Computed values

At the LDA level, Y4AsO4Cl (No. 10) (+0.5% [010] uniaxial strain) shows a direction-averaged hole mass m_h (harmonic mean) of 0.682 m_0, a strain energy per atom of 0.197 meV/atom and a tension-positive uniaxial stress of 0.783 GPa.
At the rev-vdW-DF2 level, Ta4NbCr3C4 (Pm) (+5.4% shear strain between [001] and [010]) shows an electronic density of states near the Fermi level (within about 0.4 eV) of 0.571 states/eV per atom.
According to PET-OMat-S (machine-learned potential), SnSi5C6 (P3m1) has a heat of formation of 0.01 eV per atom.
At the MACE-MPA-0 (machine-learned potential) level, Cu2PbO2 (copper lead oxide) (No. 15) shows a cell volume per atom of 15.7 Å³/atom. As measured, it has a volume of 15.08 Å³/atom (diffraction).
According to PBE, NaO (sodium peroxide) (No. 71) (ε_biax = -2.4% in the (010) plane) has a computed lowest direct band-gap energy E_dir of 2.068 eV.
At the MACE-MPA-0 (machine-learned potential) level, eta-AuSn4 (No. 68) shows a cell volume per atom of 26.2 Å³/atom. Measurements on AuSn4 (Aea2) find a volume of 24.84 Å³/atom (diffraction).
At the HSE06@PBE level, InGaSe2 (R3m) (+1% biaxial strain in the (0001) plane) shows a computed bandgap energy of 0.71 eV.
At the GFN1-xTB (tight binding) level, ordered In0.5Ga0.5P0.5As0.5 (No. 156) (ε_biax = +1.2% in the (0001) plane) shows a strain energy per atom of 2.652 meV/atom and a direction-averaged in-plane stress σ_ip (positive for tension) of 1.420 GPa.
At the r²SCAN level, ordered Si0.5Ge0.25Sn0.25 (No. 115) (ε_biax = +1% in the (110) plane) shows a strain energy per atom of 1.887 meV/atom and a direction-averaged in-plane stress σ_ip (positive for tension) of 1.296 GPa.
At the PBEsol level, Mg2STe (P3m1) (+2% biaxial strain in the (11-20) plane) (remark: without LO-TO splitting) shows a highest Γ-point phonon frequency of 332 cm^-1.
According to LDA, WTiS2Se2 (No. 156) has an electronic density of states near the Fermi level (within about 0.2 eV) of 0.275 states/eV per atom.
At the PBEsol level, SrSe (Fm-3m) (on the lattice of SrTe) shows a computed lowest direct band-gap energy E_dir of 2.111 eV. As measured, unstrained SrSe (NaCl structure, Fm-3m) has a smallest direct gap of 4.47 eV (2 K, at X).
At the PBE level, GaAl2PAs2 (No. 156) (ε_biax = +2.25% in the (0001) plane) (remark: without LO-TO splitting) shows a highest Γ-point phonon frequency of 414 cm^-1.
According to r²SCAN+D3(BJ), LiAsO3 (lithium metaarsenate) (No. 160) has a computed bandgap energy of 1.26 eV.
According to Tersoff (force field), zinc blende gallium nitride (No. 216) (-1.5% [111] uniaxial strain) has a strain energy per atom of 2.570 meV/atom and a tension-positive uniaxial stress of -4.819 GPa.
At the TPSS level, PdInSn2 (P-3m1) (+2.4% biaxial strain in the (10-10) plane) shows a cell volume per atom of 24.7 Å³/atom.
At the MACE-MPA-0 (machine-learned potential) level, Ru6AgNi (P-6m2) shows a heat of formation of 0.34 eV per atom.
According to PBEsol, an isolated sheet of InSe (indium monoselenide) (-1.6% in-plane uniaxial strain perpendicular to the shortest lattice vector) has an ionization energy of 6.04 eV.
At the MACE-MPA-0 (machine-learned potential) level, ordered Mg0.5Cd0.25Zn0.25O (No. 44) shows a G_Hill of 68.05 GPa, an aggregate Young's modulus Y (VRH) of 176.3 GPa, a maximum zone-centre phonon frequency ω_max of the modelled cell of 538.6 cm^-1 and a relative energy vs. the P4mm ordering with 29% heteroatomic pairs of 0.490 meV/atom.
At the LDA level, CoAg3Cu2 (P4mm) (at 1.5 GPa) shows a magnetization M of 0.25 Bohr magnetons per atom.
At the rSCAN level, TaNbO5 (tantalum niobium oxide) (No. 25) shows a conduction-band effective mass of 0.71 m_0.
According to PBE+D3(BJ), 21R-silicon carbide has a computed bandgap energy of 1.85 eV. Experiment gives SiC (R3m) a band gap of 2.86 eV (21R, 4.2 K, indirect, exciton gap (exciton binding energy not added)).
At the PBEsol level, AlAsO4 (aluminum arsenate) (No. 82) (+1.6% (001) biaxial strain, out-of-plane dimension fixed) shows an average nearest-neighbor distance of 1.706 Å, a distance from oxygen to the closest atom in its first coordination shell of 1.696 Å and a longest O bond length in the first coordination shell of 1.757 Å.
According to revTPSS, NaBiRu2O6 (P4mm) has a computed bandgap energy of 0.00 eV.